## F3 Mg3 N1 (No. 221)
HSE06@PBE results
calculated band gap Eg: 5.20 eV

## ordered Sn₀.₂₅Ge₀.₇₅Te (No. 6), (001)-plane biaxial strain: -2%
rev-vdW-DF2 results
atomic volume: 28.0 A^3/atom

## Ca1 Cd1 Zn10 (No. 191), +3.6% uniaxial deformation along [11-20], cell otherwise fixed
PBE results
DOS near EF (about ±0.4 eV): 0.374 states/eV per atom
σ_uniaxial (tensile > 0): 1.926 GPa

## Mn1 Ni2 Zn1 (No. 47)
PBE results
longest center-to-vertex distance in the Mn coordination polyhedron: 3.191 angstrom

## As1 Cl1 Mg2 (No. 156)
PBE+D3(BJ) results
remark: without LO-TO splitting
highest Γ-point phonon frequency: 356 1/cm

## N3 Th2 Zn1 (No. 71)
MACE-MPA-0 (machine-learned potential) results
atomic volume: 14.9 A^3/atom

## Co3 Cu1 (No. 164), (11-20)-plane biaxial strain: +1.5%
PBEsol results
atomic volume: 10.8 A^3/atom

## YReFe11 (Imm2)
PBE results
lattice constant a: 4.675 angstrom
b-axis lattice constant: 8.412 angstrom
c-axis length: 8.518 angstrom

## WSe3 (P-421m)
r2SCAN results
remark: doubtful: it includes the strain energy of another functional's geometry
E_form: -0.07 eV/atom

## S3 Se1 Sn1 Zr1 (No. 156)
LDA results
remark: doubtful
DOS near EF (about ±0.2 eV): 0.214 states/eV per atom

## Ga2 N1 P1 (No. 115)
HSE06+D3(BJ)-ATM results
calculated direct band gap: 0.315 eV

## O6 Pb2 Ta1 Ti1 (No. 123), [100] axis strained uniaxially by -1%
PBEsol results
atomic volume: 12.6 A^3/atom

## NaCuNb2O6 (R3)
SevenNet-l3i5 (machine-learned potential) results
atomic volume: 12.0 A^3/atom

## TiPt2CoSi4 (Pm)
PBE results
atomic volume: 14.7 A^3/atom

## B1 Ga1 In1 N3 (No. 8)
PBEsol results
CBM effective mass: 0.21 m0

## ordered W₀.₅Mo₀.₅S₂ (No. 187), (0001)-plane biaxial strain: -1.5%
PBE0 results
calculated direct band gap: 3.076 eV
expt.: unstrained W0.5Mo0.5S2 (alloy, P63/mmc): smallest direct gap 1.85 eV (photoluminescence)